Computed values

Calculations on tetragonal MgPbBi₂ (P4/mmm) ((001) in-plane biaxial strain of +2.4%) with LDA (remark: doubtful) yield a mean Fermi velocity of 9.017 10⁵ m/s and an energy relative to the unstrained cell of 5.406 meV/atom.
With SevenNet-0 (machine-learned potential), we obtain for hexagonal diamond (C) ((0001) in-plane biaxial strain of -0.8%) an energy relative to the unstrained cell of 2.380 meV/atom and a mean in-plane stress, positive in tension of -8.583 GPa.
With PBE, we obtain for hexagonal ordered Hf₀.₅Zr₀.₅N (P6̄m2) a density of states within about 0.2 eV of the Fermi level of 0.258 states/eV per atom.
Calculations on antifluorite Rb2S (Fm-3m) (at 1.5 GPa) with GW (G0W0@LDA) yield a theoretical band gap of 3.67 eV.
Calculations on rhombohedral ordered Mg₀.₅Zn₀.₅O (R3m) (at p = 8 GPa) with PBEsol (remark: without LO-TO splitting) yield a top optical phonon of 584 cm-1.
With HSE06, we obtain for ilmenite-type MnGeO3 (R-3) (-3.6% uniaxial strain along [0001], other dimensions held) a theoretical smallest direct gap of 3.630 eV and a largest spin moment on one atom of 4.554 μB. In experiments on unstrained MnGeO3 (R-3), the ordered moment is 4.6 μB (for Mn, 4.2 K, time-of-flight neutron powder diffraction).
With HSE03, we obtain for trigonal CaSnPbCl₆ (P312) a theoretical smallest direct gap of 3.576 eV.
With PET-OMat-S (machine-learned potential), we obtain for trigonal SnHg₂SeTe₂ (P3̄m1) a shear modulus (Hill average) of 10.74 GPa, a Young's modulus (Hill average) of 29.76 GPa, an elastic constant C11 of 59.65 GPa, an elastic constant C12 of 34.34 GPa, an elastic constant C13 of 35.88 GPa and an elastic constant C33 of 57.08 GPa.
Calculations on tetragonal InBN₂ (P4̄m2) with LDA yield an energy of formation of -0.32 eV/atom.
With r2SCAN, we obtain for tetragonal LuCo₂F₈ (I4̄2m) a net moment of 0.00 μB/atom.
Calculations on cubic TaMnRuAl (F4̄3m) with RPBE yield a net moment of 0.24 μB/atom.
With PBE, we obtain for cubic ordered Ba₀.₅Sr₀.₅NbO₃ (Fm3̄m) ((001) in-plane biaxial strain of -1.5%) a volume of 13.4 Å³/atom.